According to r2SCAN+rVV10, Cu2Ni3S4 (P-43m) has a volume per atom of 15 Å3/atom. According to r2SCAN+U, ZnCoMn2O4 (I-42m) has a computed band-gap energy of 0.9 eV. According to r2SCAN+rVV10, In2SnO5 (P1) has an E_form of -1.9 eV per atom. At the r²SCAN level, spinel FeS4Sc2 shows a volume per atom of 21 Å3/atom. As measured, FeS4Sc2 (Fd-3m) has a volume of 20.82 Å³/atom (diffraction). At the GGA-PBEsol level, Hf2Mn3Al (P63/mmc) shows an E_form of -0.3 eV per atom. At the r²SCAN level, CoGeMn2 (Imm2) shows a stabilisation energy of spiral magnetic order with respect to the lowest-energy collinear order of 0.0 meV per magnetic atom, a spin-spiral rotation angle per unit length of 0 ° per nm, a spin-spiral turn angle between the closest neighbors that turn, measured from collinear alignment of 0.00 deg and a relative reduction in the energy cost of a spin twist due to competing magnetic couplings of 50 %. According to r²SCAN, FKMoNiO4 (C2/c) has a net spin moment of 0.0 Bohr magnetons per atom. At the PBEsol+DMFT at 600 K with U = 4.2 eV, J = 0.1 eV and a fixed double counting level, OsTcTe4 (P21/c) (u: 4.2, j: 0.1, double counting: fixed, kelvin: 600) shows a DMFT magnetic-ion character of the band-edge states (lesser of the two edge values, 0 if there is no gap or a broad band defines it) of 0.00 %. At the r2SCAN+rVV10 level, Bi2Mn2O3S2 (I-4m2) shows a volume per atom of 16 Å3/atom. According to r²SCAN, LiMnGe (P63/mmc) has an E_form of -0.3 eV per atom. At the AFQMC on cohesion (with the RPA's size correction) level, MgZr3O4N2 (P1) shows an AFQMC atomization energy per atom of 6.90 eV per atom and a correlation fraction of the cohesive energy (E_coh^corr/E_coh) of 34 %. According to HSE06 fit to orders, HgMnS2 (Pna21) (transition: Néel) has a Néel temperature in the mean-field approximation from a fit to HSE06 energies of magnetic configurations of 294 K, a Weiss temperature θ from exchange constants fitted to HSE06 spin-configuration energies of -322 K, a HSE06 spin-wave bandwidth from exchange constants fitted to magnetic orderings of 31 meV and a magnon speed from a fit to HSE06 energies of magnetic configurations of 12.7 km s⁻¹. At the r2SCAN+rVV10 level, Cu2Hg2O5 (P-1) shows a volume per atom of 12 Å3/atom. According to r2SCAN+rVV10, CoPt2Te4 (P-3m1) has an E_form of -0.3 eV per atom. At the r2SCAN+rVV10 level, Al3CO2 (P321) shows a net spin moment of 0.0 Bohr magnetons per atom. According to r2SCANh, BaIn2O4 (P21/c) has a net spin moment of 0.0 Bohr magnetons per atom. According to r2SCAN+rVV10, Bi2PtO6 (P321) has a volume per atom of 13 Å3/atom. According to HSEsol, CsPaTe3 (Pm-3m) has a net spin moment of 0.0 Bohr magnetons per atom. According to r2SCAN+U, β-O2Pt (Pnnm) has a net spin moment of 0.0 Bohr magnetons per atom. According to r²SCAN, Ca13La3O14 (P4mm) has a ρ_calc of 4.12 g/cm³, an energy relative to the most stable decomposition products of 35 meV/atom, an E_coh of 5.58 eV per atom and a DOS at the Fermi level of 0.07 per eV per atom. According to r2SCAN+DMFT at 600 K with a fixed double counting, C4CrFeSc2 (P-6m2) (double counting: fixed, bands: r2scan, kelvin: 600) has a DMFT magnetic-ion character of the band-edge states (lesser of the two edge values, 0 if there is no gap or a broad band defines it) of 0.00 %. According to r²SCAN, Na3CaW4N8 (R3m) (remark: the magnetic order is undecided) has a net spin moment of 0.1 Bohr magnetons per atom. At the r²SCAN level, Li6Mn2N2OS (P4bm) shows a volume per atom of 11 Å3/atom. According to r²SCAN, IrSi4Zr4 (C2/m) has a bulk elastic modulus of 164 GPa. According to HSE, BeH4Mg (I41/a) has a computed smallest valence-to-conduction band separation at the same k-point of 5.07 eV. At the r²SCAN level, CuV8O20 (C2) shows a computed band-gap energy of 0.0 eV. According to r²SCAN, AlCFe2Y (Cmcm) (no spin) has a ρ_calc of 5.77 g/cm³, an E_coh of 5.03 eV per atom and a DOS at the Fermi level of 0.545 per eV per atom. At the r2SCAN+rVV10 level, O1-NiO2 (P-3m1) shows an E_form of -0.9 eV per atom. According to r2SCAN+D4, As2Sb4Te3 (P-3m1) has a bulk elastic modulus of 35 GPa. According to r2SCAN+U, FFeO3Ti (Cc) has a volume per atom of 11 Å3/atom. At the r²SCAN level, O12Sn5Sr4W2 (P-1) (no spin) shows an E_form of -2.1 eV per atom. According to derived from the RPA on the spins' coupling (on r2SCAN+U's orbitals), Cr2O6Sr3 (I4/mmm) (remark: too small to rank the orders) has a RPA stabilisation of the most favourable antiparallel state with respect to the ferromagnet of 1 meV per magnetic atom.